DFT results

SnGeSe$_2$ [Pmc2$_1$, No. 26] by optB86b-vdW -> calculated band gap 0.61 eV
HfZr$_2$Al$_4$C$_6$ [R$\bar{3}$m, No. 166] by r2SCAN meta-GGA -> bulk modulus 201 GPa
AgIr$_7$N$_{16}$ [P1, No. 1] by r2SCAN meta-GGA -> bulk modulus 312 GPa
W$_2$N$_3$ [Cm, No. 8] by r2SCAN meta-GGA -> net moment 0.00 μB per atom
Mg$_2$HgS$_3$ [Fdd2, No. 43] by DFT-LDA -> volume 22.7 Å³ per atom
Hf$_3$InN [Cmcm, No. 63] by r2SCAN meta-GGA -> volume 17.7 Å³ per atom
Gd$_3$Ga$_5$O$_{12}$ garnet, Li at an interstitial site by r2SCAN meta-GGA -> volume that one added Li atom takes up 13.1 Å³, change of the cell's net moment with one Li atom added 0.03 μB
Cd$_4$TeS$_3$ [R3m, No. 160] by r2SCAN meta-GGA -> electronic permittivity by r2SCAN 6.50
CaC2-type BaO$_2$ by TASK -> calculated excess of the least direct gap over the band gap in TASK 0.00 eV
K$_2$AgVSe$_4$ [Fddd, No. 70] by r2SCAN+rVV10 -> energy of formation -0.99 eV per atom
NaNb$_3$O$_6$ [Immm, No. 71] by HSE06 hybrid DFT -> net moment 0.00 μB per atom
ZrSnF$_6$ [R$\bar{3}$, No. 148] by r2SCAN meta-GGA -> volume 20.8 Å³ per atom [expt.: ZrSnF6 (P2/c): volume 13.83 Å³/atom (295 K, diffraction)]
Ba$_2$TaN$_3$ [C2/c, No. 15] by DD-RSH-CAM with spin-orbit coupling -> calculated band gap 3.43 eV
chalcopyrite LiGaTe$_2$ by derived from HSE06, and from the study of doping limits (r2SCAN, against HSE06's band edges) -> span between the two doping limits 1.49 eV
Mg$_4$CdTe$_5$ [I$\bar{4}$, No. 82] by DD-RSH-CAM with spin-orbit coupling -> calculated excess of the least direct gap over the band gap by DD-RSH-CAM 0.00 eV
BeGeSb$_2$ [I$\bar{4}$2d, No. 122], Na at an interstitial site by the study of a defect (r2SCAN+rVV10, against HSE06's band edges) -> defect's formation energy in mid-gap, under the growth that favours it 1.25 eV, interstitial's formation energy in mid-gap, from its element 0.38 eV